First-principles data

Calculations on beta-magnesium arsenide with r2SCAN yield a κ_lat along the a axis at 300 K from the phonon Boltzmann equation in r2SCAN of 1.89 W/mK, a b-axis lattice thermal conductivity at 300 K from the Boltzmann transport equation with r2SCAN of 1.89 W/mK, a lattice thermal conductivity along the c axis at 300 K (BTE, r2SCAN) of 2.12 W/mK, a phonon MFP at 50% of cumulative κL at 300 K from the Boltzmann transport equation with r2SCAN of 8.9 nm, a r2SCAN-BTE orientationally averaged lattice thermal conductivity at 300 K in the isotopically pure limit of 1.99 W/mK and a Γ_4ph/Γ_total of heat-carrying phonons at 300 K (r2SCAN, BTE) of 15.3 %.
With r2SCAN, we obtain for Mg2Te3O8 (space group C2/c) a κ_lat along the a axis at 300 K from the phonon Boltzmann equation in r2SCAN of 3.39 W/mK, a b-axis lattice thermal conductivity at 300 K from the Boltzmann transport equation with r2SCAN of 2.79 W/mK, a lattice thermal conductivity along the c axis at 300 K (BTE, r2SCAN) of 3.67 W/mK, a phonon MFP at 50% of cumulative κL at 300 K from the Boltzmann transport equation with r2SCAN of 29.6 nm, a r2SCAN-BTE orientationally averaged lattice thermal conductivity at 300 K in the isotopically pure limit of 3.25 W/mK and a Γ_4ph/Γ_total of heat-carrying phonons at 300 K (r2SCAN, BTE) of 6.7 %.
Calculations on PbSnTe2 (space group R-3m) with r2SCAN+rVV10 yield a κ_lat along the a axis at 300 K from the phonon Boltzmann equation in r2SCAN of 1.13 W/mK, a b-axis lattice thermal conductivity at 300 K from the Boltzmann transport equation with r2SCAN of 1.13 W/mK, a lattice thermal conductivity along the c axis at 300 K (BTE, r2SCAN) of 1.10 W/mK, a phonon MFP at 50% of cumulative κL at 300 K from the Boltzmann transport equation with r2SCAN of 2.9 nm, a r2SCAN-BTE orientationally averaged lattice thermal conductivity at 300 K in the isotopically pure limit of 1.13 W/mK and a four-phonon contribution to the total scattering rate of heat-carrying phonons at 300 K (dispersion-corrected r2SCAN) of 19.6 %. Measurements on Pb0.5Sn0.5Te (alloy, Fm-3m) find a thermal conductivity of 0.77 W/(m K) (295 K, less the electrons' part).
Calculations on Na3TeF (space group Pm-3m) with r2SCAN+rVV10 yield a κ_lat along the a axis at 300 K from the phonon Boltzmann equation in r2SCAN of 1.96 W/mK, a b-axis lattice thermal conductivity at 300 K from the Boltzmann transport equation with r2SCAN of 1.96 W/mK, a lattice thermal conductivity along the c axis at 300 K (BTE, r2SCAN) of 1.96 W/mK, a phonon MFP at 50% of cumulative κL at 300 K from the Boltzmann transport equation with r2SCAN of 6.3 nm, a r2SCAN-BTE orientationally averaged lattice thermal conductivity at 300 K in the isotopically pure limit of 1.97 W/mK and a Γ_4ph/Γ_total of heat-carrying phonons at 300 K (r2SCAN, BTE) of 17.4 %.
Calculations on AlInTe3 (space group Cc) with r2SCAN yield a κ_lat along the a axis at 300 K from the phonon Boltzmann equation in r2SCAN of 2.62 W/mK, a b-axis lattice thermal conductivity at 300 K from the Boltzmann transport equation with r2SCAN of 1.93 W/mK, a lattice thermal conductivity along the c axis at 300 K (BTE, r2SCAN) of 3.02 W/mK, a phonon MFP at 50% of cumulative κL at 300 K from the Boltzmann transport equation with r2SCAN of 75.0 nm, a r2SCAN-BTE orientationally averaged lattice thermal conductivity at 300 K in the isotopically pure limit of 2.49 W/mK and a Γ_4ph/Γ_total of heat-carrying phonons at 300 K (r2SCAN, BTE) of 11.0 %.
Calculations on CsLaSe2 (space group R-3m) with r2SCAN yield a κ_lat along the a axis at 300 K from the phonon Boltzmann equation in r2SCAN of 2.38 W/mK, a b-axis lattice thermal conductivity at 300 K from the Boltzmann transport equation with r2SCAN of 2.38 W/mK, a lattice thermal conductivity along the c axis at 300 K (BTE, r2SCAN) of 1.42 W/mK, a phonon MFP at 50% of cumulative κL at 300 K from the Boltzmann transport equation with r2SCAN of 14.2 nm, a r2SCAN-BTE orientationally averaged lattice thermal conductivity at 300 K in the isotopically pure limit of 2.07 W/mK and a Γ_4ph/Γ_total of heat-carrying phonons at 300 K (r2SCAN, BTE) of 10.2 %.
With r2SCAN, we obtain for scheelite-type samarium arsenate a κ_lat along the a axis at 300 K from the phonon Boltzmann equation in r2SCAN of 9.90 W/mK, a b-axis lattice thermal conductivity at 300 K from the Boltzmann transport equation with r2SCAN of 9.90 W/mK, a lattice thermal conductivity along the c axis at 300 K (BTE, r2SCAN) of 7.08 W/mK, a phonon MFP at 50% of cumulative κL at 300 K from the Boltzmann transport equation with r2SCAN of 46.5 nm, a r2SCAN-BTE orientationally averaged lattice thermal conductivity at 300 K in the isotopically pure limit of 9.12 W/mK and a Γ_4ph/Γ_total of heat-carrying phonons at 300 K (r2SCAN, BTE) of 2.6 %.
Calculations on Zn4TeSe2S (space group I-42m) with r2SCAN yield a κ_lat along the a axis at 300 K from the phonon Boltzmann equation in r2SCAN of 12.45 W/mK, a b-axis lattice thermal conductivity at 300 K from the Boltzmann transport equation with r2SCAN of 12.45 W/mK, a lattice thermal conductivity along the c axis at 300 K (BTE, r2SCAN) of 12.89 W/mK, a phonon MFP at 50% of cumulative κL at 300 K from the Boltzmann transport equation with r2SCAN of 183.4 nm, a r2SCAN-BTE orientationally averaged lattice thermal conductivity at 300 K in the isotopically pure limit of 13.16 W/mK and a Γ_4ph/Γ_total of heat-carrying phonons at 300 K (r2SCAN, BTE) of 13.8 %.
Calculations on Zn2CaP2 (space group P-3m1) with r2SCAN+rVV10 yield a κ_lat along the a axis at 300 K from the phonon Boltzmann equation in r2SCAN of 7.99 W/mK, a b-axis lattice thermal conductivity at 300 K from the Boltzmann transport equation with r2SCAN of 7.99 W/mK, a lattice thermal conductivity along the c axis at 300 K (BTE, r2SCAN) of 5.30 W/mK, a phonon MFP at 50% of cumulative κL at 300 K from the Boltzmann transport equation with r2SCAN of 53.9 nm, a r2SCAN-BTE orientationally averaged lattice thermal conductivity at 300 K in the isotopically pure limit of 7.34 W/mK and a Γ_4ph/Γ_total of heat-carrying phonons at 300 K (r2SCAN, BTE) of 7.0 %. In the lab, Zn2CaP2 (P-3m1) shows a thermal conductivity of 3.3 W/(m K) (295 K, experimental lattice thermal conductivity).